DFT results

Rh$_2$VTa [P4/mmm]
functional: DFT (r2SCAN)
volume: 15 Å³ per atom

La2Cu4Zn2GaSn [C222]
functional: DFT (r2SCAN)
volume: 19 Å³ per atom

TaYN$_2$O [Pmc2$_1$]
functional: MACE-MPA-0 (machine-learned potential)
volume: 13 Å³ per atom

TiCuAl2 [R3m]
functional: optB86b-vdW
volume: 15 Å³ per atom

eta-Hf$_3$N$_2$ [R$\bar{3}$m], pressurized to 4.5 GPa
functional: PET-MAD-S 1.6 (machine-learned potential)
volume: 13 Å³ per atom

CoB [Cmcm]
functional: DFT-PBEsol
volume: 8 Å³ per atom
expt.: CoB (Pnma): volume 7.86 Å³/atom (diffraction)

BaAl$_2$SiSn [P3m1]
functional: hybrid DFT (HSE06)
volume: 27 Å³ per atom

PdY [Cmcm]
functional: MS-PBEl
volume: 23 Å³ per atom

TaLi$_3$SSe$_3$ [R3m]
functional: PET-OMAD-S+D3(BJ) (machine-learned potential)
remark: doubtful: it relaxed to a cell whose proportions differ from the given one's by over 8%
volume: 26 Å³ per atom

AcKPH [P4/nmm]
functional: SevenNet-0 (machine-learned potential)
volume: 24 Å³ per atom

half-Heusler AlLiGe
functional: hybrid DFT (HSE06)
volume: 18 Å³ per atom
expt.: volume 17.81 Å³/atom (293 K, diffraction)

Al$_2$Ti [P6/mmm]
functional: TM
volume: 16 Å³ per atom
expt.: Al2Ti (Cmmm): volume 16.09 Å³/atom (diffraction)

InCuTe$_2$ [Cm]
functional: DFT-PBEsol
volume: 29 Å³ per atom
expt.: InCuTe2 (I-42d): volume 29.33 Å³/atom (diffraction)

ordered In0.5Ga0.25Al0.25Sb0.5P0.5 [P1, #1]
functional: DFT-PBEsol
volume: 27 Å³ per atom

Sc$_4$As$_3$Se [Pm$\bar{3}$m]
functional: BEEF-vdW
volume: 21 Å³ per atom

CuRhAg$_4$ [I422]
functional: DFT-PBEsol
volume: 16 Å³ per atom

Sr$_3$SSe$_2$ [P$\bar{3}$m1], pressurized to 1 GPa
functional: DFT-PBEsol
volume: 28 Å³ per atom

Mg$_2$BaP$_2$ [Fddd]
functional: DFT-PBEsol
volume: 25 Å³ per atom

Ba2ZrPbO6 [Fm-3m], +1% uniaxial strain along [111]
functional: PET-MAD-S 1.6 (machine-learned potential)
volume: 15 Å³ per atom

ordered Sn$_{0.125}$Ge$_{0.75}$Si$_{0.125}$ [P3m1], pressurized to 0.5 GPa
functional: DFT-PBEsol
volume: 24 Å³ per atom

V$_2$ZnN$_4$ [Fd$\bar{3}$m]
functional: r2SCAN+D3(BJ)-ATM
volume: 10 Å³ per atom

GaAgZr$_6$ [Pm$\bar{3}$]
functional: rSCAN
volume: 21 Å³ per atom

PdKCsICl$_3$ [Pm]
functional: SevenNet-l3i5 (machine-learned potential)
volume: 38 Å³ per atom

ZnHg$_2$Cd$_2$Se$_5$ [Cm]
functional: SG4
volume: 27 Å³ per atom

CdAg$_2$GeS$_4$ [I$\bar{4}$2m]
functional: hybrid DFT (HSE06)
volume: 23 Å³ per atom

B20 CoSi
functional: GFN1-xTB (tight binding)
volume: 11 Å³ per atom

ordered MgSe$_{0.5}$Te$_{0.5}$ [P3m1]
functional: DFT (r2SCAN)
volume: 30 Å³ per atom

PbCsO$_6$I [P312], pressurized to 10 GPa
functional: SCAN+rVV10
volume: 16 Å³ per atom

GaIn$_2$N$_3$ [P$\bar{3}$m1], pressurized to 10 GPa
functional: DFT-PBEsol
volume: 11 Å³ per atom

BaSe2Te [Cc]
functional: DFT (LDA)
remark: doubtful: it relaxed to a cell whose proportions differ from the given one's by over 8%
volume: 33 Å³ per atom

Pb6ZnSe7 [I4/mmm]
functional: hybrid DFT (HSE06)
volume: 29 Å³ per atom

ThAg$_2$K$_2$S$_4$ [C2/m], +0.8% strain applied along the [100] axis
functional: hybrid DFT (HSE06)
volume: 26 Å³ per atom